Computed values

Task: estimate the vdW-DF2 result for a neutral iron vacancy in MnFe2PtNi12 (I4/mmm) (32-atom cell, from the pure elements) (remark: doubtful: it includes the strain energy of another functional's geometry).
Answer: defect formation enthalpy ΔHf 0.68 eV

Q: What does HSEsol give for a (100) slab of Rh2Cu5 (C2/c) (11.4 Å film)?
A: The computed bandgap energy is 0.00 eV.

Task: estimate the r²SCAN+SOC result for a neutral zirconium vacancy (next to 5 Ge, 6 Pd and 4 Zr) in ZrPdGe (P2_1/m) (36-atom cell, from the pure elements) (remark: doubtful: it includes the strain energy of another functional's geometry).
Answer: defect formation enthalpy ΔHf 3.31 eV

Q: What does r2SCAN give for Ag2HgGeS2Se2 (Fmm2) (remark: doubtful: the gap is so narrow that the bands may be inverted)?
A: The harmonic mean of the directional hole effective masses is 0.141 m₀.

Q: What does rev-vdW-DF2 give for BaSr2Cu3As3 (R32) (remark: doubtful: it includes the strain energy of another functional's geometry)?
A: The mixing energy relative to SrCuAs and BaCuAs in the P-6m2 structure is 9.949 meV/atom.

Q: What does r²SCAN+SOC give for a (110) slab of Au5Cu (P4/mmm) (6.1 Å film)?
A: The computed bandgap energy is 0.00 eV.

Task: estimate the CHGNet 0.3.0 (machine-learned potential) result for the (0001) surface of NiGeO3 (R-3) (13.6 Å film).
Answer: surface energy 0.61 J/m^2

Task: estimate the PBEsol result for Sn substituting for As in Ga4P2AsSb (P2221) (1 in 4).
Answer: substitution energy E_sub 1.55 eV

Q: What does HSE06 give for LaCuHf2N4 (Cmcm)?
A: The a is 3.302 Å, the lattice parameter b is 10.93 Å, the c is 11.21 Å, the mass density is 10.10 g cm⁻³, the nearest-neighbor distance averaged over all atoms is 2.108 Å and the average distance from La to its 2 nearest neighbors is 2.399 Å.

Task: estimate the PBEsol result for Zr3Ni4Si2 (P-62m).
Answer: lowest q = 0 optical phonon frequency ν_opt (minus sign if imaginary) 119.7 cm-1

Q: What does r2SCAN give for a (100) slab of nickel disulfide (NiS2) (Pnnm) (4.5 Å film)?
A: The DOS within ~0.2 eV of EF is 0.755 states/eV per atom.

Task: estimate the HSEsol result for a (010) slab of ErSeO3Cl (Pnma) (10.4 Å film).
Answer: magnetic moment 0.50 Bohr magnetons per atom

Task: estimate the PBEsol result for a (010) slab of IrCo (about 8 Å thick ({0001} on the underlying hexagonal axes), with Ru for the outermost Co) (remark: doubtful).
Answer: DOS within ~0.2 eV of EF 1.320 states/eV per atom and max. atomic spin moment ms 0.717 μ_B

Q: What does rev-vdW-DF2 give for Bi2Te2S (C2/m)?
A: The average volume per atom is 31.7 Å^3/atom.
Experimentally, Bi2Te2S (R-3m) has a volume of 32.29 Å³/atom (diffraction).

Q: What does mBEEF give for Co7Cu3 (P-6m2) (remark: doubtful: it includes the strain energy of another functional's geometry)?
A: The formation energy is 0.05 eV per atom.

Task: estimate the LDA result for a (001) slab of ZrVGe (I4/mmm) (21.6 Å film) (remark: doubtful: it includes the strain energy of another functional's geometry).
Answer: surface energy 1.87 J/m^2

Q: What does LDA give for In substituting for Al in Ga3AlNP3 (Pmm2) (1 in 4) (remark: doubtful: it includes the strain energy of another functional's geometry)?
A: The substitution energy E_sub is 1.16 eV.

Task: estimate the rVV10 result for Fe substituting for Sn in α-SnO (P4/nmm) (1 in 16).
Answer: DOS within ~0.4 eV of EF 0.046 states/eV per atom, spin polarisation of the electronic states near the Fermi level -1.22 %, net magnetic moment of the simulation cell (spin only) 4 μ_B and max. atomic spin moment ms 3.331 μ_B

Q: What does HSE06 give for copper replacing osmium in osmium monosilicide (OsSi) (Pm-3m) (1 in 16)?
A: The DOS within ~0.4 eV of EF is 0.162 states/eV per atom.

Q: What does AM05 give for a (100) slab of Cs2RbNbOF5 (I4mm) (13.3 Å film) (remark: doubtful: it includes the strain energy of another functional's geometry)?
A: The surface energy is 0.27 J/m^2.

Q: What does PBEsol give for Zn3CdO8 (R-3)?
A: The electron effective mass m* is 1.36 m₀.

Task: estimate the PBEsol result for a (101) slab of Ag9Cu (P4/m) (10.1 Å film).
Answer: DOS within ~0.2 eV of EF 0.306 states/eV per atom

Q: What does PBEsol give for K2MgGeS4 (I-42m)?
A: The elastic constant C33 is 94.71 GPa, the elastic constant C44 is 11.97 GPa, the ν (Hill average) is 0.265, the longitudinal wave speed cL in a polycrystal is 4.302 km/s, the isotropic aggregate VS is 2.433 km/s and the Debye temperature from elastic constants is 282.9 K.

Task: estimate the PBEsol+DMFT result for Ni5InP (P4/mmm).
Answer: largest screened d-shell local moment in the paramagnetic phase 0.048 μ_B and maximum equal-time d-shell moment 0.985 μ_B